Calculated properties

Formula	Space group	System	Method	Remark	Result	observed
AgTaO3	R3c	on the r2SCAN structure	an optimally tuned hybrid with spin-orbit coupling	-	calculated lowest direct bandgap 4.66 eV	-
monoclinic Mn2Al3Si3O11(OH)3	P21/m, No. 11	-	vdW-DF3-opt2	-	a-axis lattice constant 8.662 angstrom; b-axis length 5.768 angstrom; lattice parameter c 9.686 angstrom; β angle 109.08 °	-
monoclinic CuO	C2/c	-	revPBE+D3	the same as without the splitting, since it is a metal in revPBE+D3	NAC-corrected ω_max at Γ 528 cm^-1	-
NiSO4	Cmcm	-	PBE+D3	D3 may have made this false	a-axis lattice constant 5.194 angstrom; b-axis length 7.882 angstrom; lattice parameter c 6.313 angstrom	a = 5.155, b = 7.842, c = 6.338 Å (diffraction, on the paper's own axes)
rhombohedral Zn2GeO4	R-3, No. 148	-	PBE+D3	-	mean atomic volume 13.6 Å³ per atom	volume 13.41 Å³/atom (diffraction)
geikielite (MgTiO3)	-	-	r²SCANh	the highest of several in any direction	zone-centre longitudinal optic mode frequency 834 cm^-1	-
tetragonal LaOCl	P4/nmm, No. 129	-	vdW-DF2	-	a-axis lattice constant 4.212 angstrom; lattice parameter c 7.099 angstrom	a = 4.119, c = 6.883 Å (PbFCl type)
filled skutterudite CeFe4P12	-	-	r²SCANh	-	B_0 166 GPa	bulk modulus 162 GPa (filled skutterudite, high-pressure X-ray diffraction)